First-principles data

Calculations on the (11-20) surface of CdZnSSe in P3m1 (8.0 Å film) with HSE06@PBE yield an EA of 3.70 eV.

In the lab, MgWO4 (P2/c) shows a = 4.686, b = 5.674, c = 4.927 Å (powder XRD, on the paper's own axes) and a density of 6.8 g/cm³ (monoclinic). Calculations on wolframite-type MgWO4 in P2/c with GGA-PBEsol yield a lattice constant a of 4.689 Å, a lattice parameter b of 5.682 Å, a cell parameter along the c axis of 4.933 Å, a density of 6.877 g/cm3, a mean nearest-neighbor separation of 1.882 Å and a cell angle beta (conventional cell) of 90.58 deg.